Computed values

With r2SCAN+rVV10, we obtain for LaB2O4Cl in P-1 a modulus of rigidity of 39 GPa and an E of 101 GPa. Calculations on MgSb3O6 in R-3 with r2SCAN+rVV10, from the optical spectrum yield a plasma frequency ω_p of the free electrons of 1.01 eV. Calculations on ScPt6Sn in Fm-3m with DFT (r2SCAN) yield a modulus of rigidity of 81 GPa and an E of 215 GPa. Calculations on CGaMoNb in #186 (spin-orbit: if heavy) with anisotropic Eliashberg theory in r2SCAN yield a T_c (anisotropic Eliashberg, r2SCAN, any SOC correction included) of 9.6 K. With hybrid DFT (HSE06), we obtain for Zr3SiO8 in I-42m a formation energy from the elements of -3.39 eV per atom. With DFT (r2SCAN), we obtain for B2LaNi2 in #15 an electrical resistivity due to phonon scattering at 300 K along the least resistive direction of 44.00 micro-ohm cm. Calculations on LaRhTeO6 in P-31c (temperature: 600, carriers: electrons, doping: 19) with strained cells' stresses (r2SCAN+rVV10) yield a longitudinal modulus used as AMSET input of 224 GPa. Calculations on AlNi3O6 in #164 with r2SCAN+DMFT at 600 K with no U on the anions, paramagnetic, from the conductivity under 0.5 eV yield a plasma energy from the DMFT conductivity integrated up to 0.5 eV of 1.36 eV. With Boltzmann equation in r2SCAN+rVV10, we obtain for O3Rb2Sn2 in #199 a proportion of κ_L due to wave-like phonon tunnelling at 300 K (Boltzmann equation, r2SCAN) of 15.25 %, a ratio of κ_L in the most conductive direction to that in the least conductive at 300 K (Boltzmann transport, r²SCAN) of 1.00, a smallest eigenvalue of the κ_L tensor at 300 K (r2SCAN-BTE) of 1.35 W m⁻¹ K⁻¹, a r2SCAN BTE mode-averaged phonon linewidth normalized by frequency at 300 K of 4.60 % and an average lattice thermal conductivity at 300 K from the Boltzmann transport equation with r2SCAN of 1.35 W m⁻¹ K⁻¹. With DFT (r2SCAN), we obtain for MgRhZr in #129 a formation energy from the elements of -0.56 eV per atom. Calculations on O6Si2Sn in #15 with DFT (r2SCAN) yield an average volume per atom of 12.5 Å3/atom. Calculations on Ca3N in #193 (wavelength: 1064, thickness: 10) with DFT (PBEsol) yield a red–green coordinate a* of 15, a b* of 10, a C* of 18, a solar absorptance of a flat surface of 50 %, a visible light transmittance of a film 10 nm thick of 78 % and a photon-energy span of the hyperbolic band of 0.00 eV. With DFT (r2SCAN), we obtain for Pd5Sc3 in #63 a modulus of rigidity of 19 GPa and an E of 54 GPa. With r2SCAN+U, we obtain for Ba3Cu4O20SrY8 in #6 a bulk modulus K of 134 GPa. Calculations on Ba3GeO5 in I4/mcm with r2SCAN0 (remark: without LO-TO splitting) yield a highest optical phonon frequency at Γ of 792 cm⁻¹. With hybrid DFT (HSE06), we obtain for BiFeO6SrTi in #146 (temperature: 300) a four-phonon scattering rate normalized to the total rate for heat-carrying phonons at 300 K (BTE at the HSE06 level) of 13.9 % and a Λ at κ_cum/κ_L = 0.5 (HSE06 phonon BTE, 300 K) of 28.2 nm. In the lab, ThSiO4 (P21/c) shows a volume of 12.38 Å³/atom (diffraction). Calculations on ThSiO4 in P21/c with r2SCAN+rVV10 yield an average volume per atom of 12.3 Å3/atom. Calculations on a N3Sc4Sn(0001) slab in #194 with DFT (r2SCAN) yield a surface energy σ of 1.99 J m⁻². Calculations on FeLiSi in #59 (without spin polarization) with DFT (r2SCAN) yield a calculated bandgap energy of 0.00 eV. Calculations on Ga2GeSe in #122 (gap: own, wavelength: 2000, height: 310) with MPB, on r2SCAN with the gap of HSE06 yield a min. pitch of two adjacent waveguides operating at 2000 nm of 1326 nm. Calculations on Ba2NbO4 in I4/mmm with DFT (r2SCAN) yield a formation energy from the elements of -3.02 eV per atom. Calculations on ZnInAlTe4 in I-4 with DFT (r2SCAN) yield a formation energy from the elements of -0.54 eV per atom. Calculations on half-Heusler RhSnTa with DFT (r2SCAN) yield an average volume per atom of 19.4 Å3/atom. With DFT (r2SCAN), we obtain for the (011) surface of La3CSb in Cmcm a workfunction of 2.49 eV. Calculations on GaMnNi3 in #87 with DFT (r2SCAN) yield a calculated bandgap energy of 0.00 eV. With DFT (r2SCAN), we obtain for Cu2Nb3 in #139 an average volume per atom of 15.7 Å3/atom. With hybrid DFT (HSE06), we obtain for BMgNaO3 in #15 a calculated bandgap energy of 5.81 eV. With DFT (r2SCAN), we obtain for a LaSe2(112) slab in #14 a surface energy σ of 0.59 J m⁻². Measurements on CuAlO2 (R-3m) find a volume of 10.04 Å³/atom (diffraction). Calculations on delafossite CuAlO2 in R-3m with DFT (r2SCAN) yield an average volume per atom of 9.9 Å3/atom. With DFT (r2SCAN), we obtain for a rocksalt LaO(111) slab in #225 a surface energy σ of 1.14 J m⁻². Calculations on AgCuGaInTe4 in #82 (temperature: 300, mass of: Cu, mass: 107.9) with Boltzmann equation in r2SCAN, with Cu's mass set to 107.9 yield a r2SCAN Boltzmann-transport lattice thermal conductivity κ_lat at 300 K, averaged over x, y and z, with the mass of one element artificially changed of 3.35 W m⁻¹ K⁻¹, a largest principal value of the r2SCAN BTE lattice thermal conductivity tensor at 300 K with the mass of one element artificially altered of 3.43 W m⁻¹ K⁻¹, a lattice thermal conductivity along the least conductive direction at 300 K (BTE, r2SCAN, one element's atomic mass modified) of 3.20 W m⁻¹ K⁻¹, a ratio of κ_ph along the most conductive direction to that along the least conductive at 300 K with one element assigned a different mass (Boltzmann transport, r²SCAN meta-GGA) of 1.07, a mean phonon thermal conductivity of the isotopically pure crystal at 300 K from the Boltzmann transport equation in r2SCAN, with the mass of one element altered of 3.37 W m⁻¹ K⁻¹ and a mean fractional linewidth ⟨Γ/ω⟩ at T = 300 K from the phonon BTE (r2SCAN, one element assigned a different mass) of 2.56 %. Calculations on ottemannite S3Sn2 with strained cells' levels (r2SCAN, without spin-orbit coupling) yield a deformation potential constant for holes of 3.6 eV.